crystal; space group; system; method; remark; result; experiment
NbCu2; I4/mmm; -; SG4; -; cell volume per atom 13.5 Å³/atom; -
Ni6ZnPb; P-6m2; -; r2SCAN; -; "density of states within about 0.2 eV of the Fermi energy 0.884 states/eV per atom; degree of spin polarisation around EF -60.46 %; largest local magnetic moment (spin contribution) 0.324 Bohr magnetons"; -
TaPtSe2Te2; P-3m1; -; vdW-DF-cx; -; calculated band gap 0.00 eV; -
YN2; Fm-3m; -; LDA; -; cell volume per atom 13.1 Å³/atom; -
TiTa2Mo; Pm-3m; -; PET-MAD-S 1.6 (machine-learned potential); -; cell volume per atom 17.3 Å³/atom; -
CsZnCdBO3Cl2; R3; under 0.5 GPa; PET-OMat-S+D3(BJ) (machine-learned potential); -; cell volume per atom 24.5 Å³/atom; -
MgTe; P4_2/mnm; +1% [100] uniaxial strain; PBEsol; -; calculated lowest direct band-gap energy E_dir 2.349 eV; unstrained MgTe (F-43m): band gap = 3.5 eV (quoted in the Experimental column of Table 1)
C5H3I2N; Fmm2; -; AK13; doubtful; electron effective mass m* 8.63 m₀; -
Ni2CoAl3; P4/mmm; -; PBEsol; -; K0 179 GPa; -
VZrS4; I-4; -; HSE06; -; largest local magnetic moment (spin contribution) 1.054 Bohr magnetons; -
MnAu5; Amm2; -; HSE06; -; "density of states within about 0.4 eV of the Fermi energy 0.253 states/eV per atom; largest local magnetic moment (spin contribution) 4.573 Bohr magnetons"; -
Co3Ni2; P4/mmm; +2.25% biaxial strain in the (110) plane; HSE03; -; calculated band gap 0.00 eV; -